Calculated properties

- Ti2Ta5 (I4/mmm, tetragonal), (100) plane strained biaxially by -1.2%: SG4 volume 17 Å³ per atom
- SrGe2I6 (C2/m, monoclinic), (001) plane strained biaxially by +1%: rev-vdW-DF2 volume 40 Å³ per atom
- Ca2ZnSb2 (C2/m), -1% biaxial strain in the (010) plane: PBEsol volume 26 Å³ per atom
- Mg3CdO4 (R-3m): PBEsol volume 10 Å³ per atom
- Ir3PtPd3Al (C2/c, monoclinic): r²SCAN volume 14 Å³ per atom
- MnFe2Pt2Pd5 (P4mm, tetragonal), (001) plane strained biaxially by -0.8%: PBEsol volume 14 Å³ per atom
- Ta4FeP (P4/mcc, tetragonal), (001) plane strained biaxially by -1.2%: r²SCAN volume 15 Å³ per atom
- Fe5Co2Ni (Cmm2, orthorhombic), -1% uniaxial deformation along [100]: PBEsol volume 11 Å³ per atom
- CaPtInSn (Cmc2_1, orthorhombic), P = 2 GPa: PET-MAD-S 1.6 (machine-learned potential) volume 22 Å³ per atom
- Nb3Si2 (P4/mbm, tetragonal): PBEsol volume 16 Å³ per atom
- ZrC12 (Fm-3m, cubic): SevenNet-0 (machine-learned potential) volume 6 Å³ per atom
- ordered GaTe0.5Se0.5 (P-3m1, trigonal), ordered P-3m1 structure with 17% unlike-atom pairs: r2SCAN+D3(BJ) volume 27 Å³ per atom
- La2Y2In2O (I4/mmm): r²SCAN volume 27 Å³ per atom
- LiInGeSe4 (I-4): WC volume 26 Å³ per atom
- Pb3O4 (red lead) (Pbam, orthorhombic): HSE06 volume 17 Å³ per atom [experiment: Pb3O4 (P42/mbc): volume = 18.20 Å³/atom (293 K, diffraction)]
- Co4Cu3 (I4/mmm): EAM (force field) volume 11 Å³ per atom
- Hf4Si2CN (P-3m1): r²SCAN volume 15 Å³ per atom
- NaHSe (sodium hydrogen selenide) (P4/nmm, tetragonal): r2SCAN+D3(BJ) volume 21 Å³ per atom
- cubic magnesium germanide: SCAN volume 21 Å³ per atom
- Ba3Si2Ge2 (Immm, orthorhombic): r²SCAN volume 29 Å³ per atom
- LiLaO2 (P4/nmm, tetragonal): r²SCAN volume 14 Å³ per atom
- 1T-palladium diselenide, -2.4% uniaxial deformation along [0001]: LDA volume 18 Å³ per atom [experiment: unstrained PdSe2 (Pbca): volume = 21.20 Å³/atom (diffraction)]
- C32H16O6 (P2_1/c, monoclinic): r2SCAN+D3(BJ) volume 10 Å³ per atom [experiment: volume = 10.56 Å³/atom (diffraction)]
- Ga4NP2As (P3m1, trigonal), ordered P3m1 structure with 20% unlike-atom pairs: r²SCAN volume 19 Å³ per atom
- Ba6ScPbO2 (P4/mmm), P4/mmm order with 67% unlike pairs: PBEsol volume 32 Å³ per atom
- NbW2Mo3Co7 (R3m), -1.2% biaxial strain in the (0001) plane: PET-OMat-S (machine-learned potential) volume 13 Å³ per atom
- FeSi-type chromium monogermanide, P = 9 GPa: PET-OMat-S (machine-learned potential) volume 13 Å³ per atom
- Y2Pd2Co (Immm, orthorhombic), P = 15 GPa: SevenNet-l3i5 (machine-learned potential) volume 18 Å³ per atom
- scheelite lutetium orthovanadate: r²SCAN volume 11 Å³ per atom [experiment: LuVO4 (I41/amd): volume = 12.80 Å³/atom (298 K, diffraction)]
- Ti3Co2Cu (P4/mmm, tetragonal): r²SCAN volume 13 Å³ per atom
- LaYNi4Ga2 (P-6m2, hexagonal), (0001) plane strained biaxially by +2.4%: PBEsol volume 17 Å³ per atom
- BaSr5Au4Zn4As8 (C2/m, monoclinic), P = 2 GPa: SevenNet-0 (machine-learned potential) volume 24 Å³ per atom